* α-quartz GeO2(0001) surface, 9.4-Å-thick slab: r²SCAN (remark: doubtful: it includes the strain energy of another functional's geometry) surface energy 1.26 J/m2
* HfTe2 (P-3m1): GGA-PBE density of states within about 0.4 eV of the Fermi level 0.268 states/eV per atom
* rhombohedral BiFeO3 (R3c): GGA-PBE (remark: not the ground state) lattice constant a 5.570 Å, lattice constant c 13.87 Å, density 8.361 g/cm³, mean distance to the nearest neighbour 2.060 Å, mean distance from Fe to its 6 nearest neighbours 2.023 Å [experimental value: a = 5.58, c = 13.9 Å (rhombohedrally distorted perovskite R3c), density 8.331 g/cm³ (perovskite, from unit-cell volume)]
* TiO2 (Cmmm), Bi substituting for Ti (site 2 of 2), under +3% of biaxial strain in the (110) plane, 1 in 8: DFT-LDA lattice constant a 6.504 Å, lattice constant b 6.634 Å, lattice constant c 3.011 Å, mean distance from the doped site to its 6 nearest neighbours 2.179 Å, change in volume per atom 2.433 %
* FeCoNi2(110) surface (Pmmm), 8.0-Å-thick slab: GGA-PBEsol work function 5.12 eV
* BiSbSe3, magnesium substituting for bismuth in a sheet, 1 out of 4: MACE-MPA-0 (machine-learned potential) substitution energy -1.57 eV
* AuAlTe2 (Cm): GGA-PBE density of states within about 0.4 eV of the Fermi level 0.223 states/eV per atom
* YSc5N6 (C2/m): PET-OMAD-S (machine-learned potential) bulk modulus 192 GPa
* MgSb2O6 (P42/mnm), (100) surface, 4.7 Å film: GGA-PBE calculated band gap 1.70 eV [experimental value: bulk MgSb2O6 (P42/mnm): optical gap 4.3 eV (powder, optical)]
* Ga2TeSe (P3m1), sheet, 2 layers: PBE+D3(BJ) (remark: doubtful) electron affinity 3.89 eV
* TiTaGe2Si2 (F222), (110) surface, 6.3 Å film: PET-MAD-S 1.6 (machine-learned potential) surface energy 1.84 J/m2
* Ga2AlP3 (Imm2): HSE06@PBE calculated band gap 2.33 eV
* Ni2GeSi (Pmc2_1): GGA-PBE (remark: doubtful: it includes the strain energy of another functional's geometry) formation energy -0.38 eV/atom
* α-Si3N4, sulfur substituting for nitrogen (site 4 of 4), 1 out of 16: mBJ (remark: doubtful) net spin moment of the cell 1 μB
* IrPtO4(100) surface (P-42_1m), 6.9-Å-thick slab: GGA-PBE calculated band gap 0.00 eV
* TaW3Ge4Si4 (Cm): LAK (remark: doubtful: it includes the strain energy of another functional's geometry) energy of mixing from WGeSi and TaGeSi in the Cm structure -1.722 meV/atom
* LuScTi2O7 (C2): LDA+U calculated widest gap near the Fermi level 3.642 eV, calculated gap between filled and empty levels 3.642 eV
* WTiO4(001) surface (P2_1/c), 7.5-Å-thick slab: r²SCAN calculated band gap 0.00 eV
* GeBi2Te4 (R-3m), atomically thin sheet, 2 layers thick: rev-vdW-DF2 electron affinity 4.39 eV
* B2NAs (P-4m2), sulfur substituting for arsenic, x_S = 25%: GGA-PBE lattice constant a 2.976 Å, lattice constant c 4.266 Å, mean distance from the doped site to its 4 nearest neighbours 1.974 Å, change in volume per atom -2.349 %
* Ge5SSe2Te2(010) surface (Cm), 8.0-Å-thick slab: HSEsol calculated band gap 1.13 eV
* B20 NiSi (P213), (001) surface, 8.9 Å film: GGA-PBEsol mean distance to the nearest neighbour 2.313 Å, distance between the film's outermost nuclei 7.651 Å, shortest distance between two atoms 2.259 Å
* WGe2 (I4/mmm), (101) surface, 9.3 Å film: r²SCAN work function 4.88 eV
* Pb4SnSeTe4(100) surface (Imm2), 9.1-Å-thick slab: revPBE electron affinity 3.47 eV
* GeSi4C4Sn (Cm): GGA-PBE density of states within about 0.4 eV of the Fermi level 0.104 states/eV per atom
* ScAlO3 (R3c): rigid-ion Morse (force field) volume 10.0 Å³/atom [experimental value: ScAlO3 (Pnma): volume 9.30 Å³/atom (283 K, diffraction)]
* Al3P2As (Imm2), cadmium substituting for aluminum (next to 2 As and 2 P), 1 out of 15: PET-OMat-S (machine-learned potential) substitution energy 1.54 eV
* TaNbN2 (Imm2), (100) surface, 7.3 Å film: GGA-PBEsol mean distance to the nearest neighbour 2.128 Å, distance between the film's outermost nuclei 5.720 Å, shortest distance between two atoms 2.033 Å
* GaAlS3 (Cm): PET-MAD-S 1.6 (machine-learned potential) lowest optical phonon at the zone centre (negative if imaginary) 73.70 cm⁻¹
* Sn3SSe5 (P31m): DFT-LDA (remark: doubtful: it includes the strain energy of another functional's geometry) formation energy -0.36 eV/atom
* SnO2 (P3121), Ga substituting for Sn, 16.7% Ga: GGA-PBE lattice constant a 5.316 Å, lattice constant c 6.057 Å, mean distance from the doped site to its 4 nearest neighbours 1.882 Å, change in volume per atom -13.92 %
* RuAl2Co (Fm-3m): GGA-PBEsol calculated band gap 0.00 eV